First-principles data

intermetallic ZrNbSn [I4/mmm], (110) biaxial strain, ε = +2% by DFT (PBEsol) -> lowest optical phonon at the zone centre (negative if imaginary) 82.17 cm⁻¹
AgIn4Sb [C2/m] by DFT (PBEsol) (remark: without LO-TO splitting) -> top optical phonon 132 cm-1
InSCl [R3m] by DFT-LDA -> calculated band gap 1.66 eV
LiIBr2 [P63/mmc], +1% uniaxial strain along [1-100] by DFT-LDA -> calculated smallest direct gap 0.528 eV
copper nickel hydride (CuNiH3) [Pm-3m] by r²SCAN+rVV10 -> energy of formation 0.17 eV/atom
lanthanum tin phosphide (LaSn3P4) [Pm-3m] by DFT (PBEsol) -> volume 22.9 Å³/atom
barium iron hydride (Ba2FeH6) [Fm-3m] by WC -> energy of formation -0.52 eV/atom
2H-GaCuO2 by r2SCAN meta-GGA -> highest zone-centre vibration of the computed cell 769.6 cm⁻¹
MnIn2S2Se2 [P1] by SevenNet-l3i5 (machine-learned potential) -> bulk modulus 28 GPa
AgCu2PSe4 [I-42m] by PET-MAD-S 1.6+D3(BJ) (machine-learned potential) -> elastic constant C44 22.01 GPa, Poisson's ratio (Hill average) 0.363, longitudinal speed of sound in a polycrystal 3.998 km/s, transverse speed of sound in a polycrystal 1.853 km/s, elastic Debye temperature 224.0 K
thallium cobalt chloride (TlCoCl3) [P63/mmc] by TM -> density of states within about 0.2 eV of the Fermi level 0.341 states/eV per atom, spin polarisation near the Fermi level -13.64 %, largest spin moment on one atom 2.479 μB
scandium arsenide (Sc3As2) [R-3m] by HSE06 hybrid DFT (remark: without LO-TO splitting) -> top optical phonon 263 cm-1
ZrCo2P2 [P-3m1], at 3 GPa by HSE06 hybrid DFT -> volume 13.4 Å³/atom
Na2AgAsS4 [I-4] by r2SCAN meta-GGA -> lowest optical phonon at the zone centre (negative if imaginary) 31.70 cm⁻¹, mean electronic relative permittivity 4.918, long-wavelength refractive index (mean over directions) 2.218
potassium sodium gold oxide (KNa2AuO2) [Pnnm] by DFT (PBEsol) -> lowest optical phonon at the zone centre (negative if imaginary) 53.45 cm⁻¹
orthorhombic InVO4, shear strain of +0.75% between the [010] and [001] directions by PET-OMat-S (machine-learned potential) (remark: without LO-TO splitting) -> top optical phonon 896 cm-1; vs lab value: unstrained InVO4 (Cmcm): highest zone-centre phonon 918 cm⁻¹ (Raman)
thortveitite-type Co2As2O7 by optB88-vdW+U -> largest spin moment on one atom 2.756 μB
Ga3AlP2Sb2 [P3m1], -1% [11-20] uniaxial strain by DFT-LDA -> density of states within about 0.2 eV of the Fermi level 0.044 states/eV per atom
rubidium sodium magnesium oxide (RbNaMgO2) [C2/c], at 5 gigapascals by HSE12 -> calculated band gap 5.17 eV
γ-P3N5, -3% [100] uniaxial strain by SCAN+rVV10 -> energy relative to the unstrained cell 24.95 meV/atom, uniaxial stress, positive in tension -29.63 GPa
Cd4MnSe2Te3 [Imm2] by PBEsol+DMFT (remark: not the ground state) -> largest lasting moment of a d shell in the paramagnet 4.814 μB, largest instantaneous moment of a d shell 4.834 μB
tantalum titanium nitride (Ta2TiN3) [Amm2] by r2SCAN meta-GGA -> volume 10.5 Å³/atom
scandium gallium aluminum nitride (Sc2GaAlN4) [P4mm] by DFT-LDA -> energy of formation -1.59 eV/atom
Ti2RuZn [P4/mmm] by HSE06 hybrid DFT -> elastic Debye temperature 481.8 K
lead niobium oxide (PbNbO3) [Pm-3m] by r2SCAN meta-GGA (remark: without LO-TO splitting) -> top optical phonon 539 cm-1
TiSnO4 [I-4m2] by r2SCAN meta-GGA -> highest zone-centre vibration of the computed cell 815.2 cm⁻¹, energy of mixing from TiO2 and SnO2 in the I41/amd structure 37.95 meV/atom
NSe2O [P-1], at 1 gigapascals by r²SCAN+D3(BJ) -> lowest optical phonon at the zone centre (negative if imaginary) 41.74 cm⁻¹
intermetallic Mo3Pb [Pm-3n] by HSE06 hybrid DFT -> calculated band gap 0.00 eV
indium aluminum arsenide (In4AlAs5) [R3m] by PET-OMAD-S (machine-learned potential) -> elastic constant C44 22.49 GPa, Poisson's ratio (Hill average) 0.295, Vickers hardness (empirical estimate) 3.932 GPa, longitudinal speed of sound in a polycrystal 4.126 km/s, transverse speed of sound in a polycrystal 2.224 km/s, elastic Debye temperature 245.9 K
Mg2VO4 [C2/m] by rMS-RPBEl -> net moment 0.14 μB/atom
intermetallic Mg2PdAuAl [C2/c] by MACE-MPA-0 (machine-learned potential) -> volume 18.4 Å³/atom
MgTlBiCl6 [P312] by r2SCAN meta-GGA (remark: without LO-TO splitting) -> top optical phonon 269 cm-1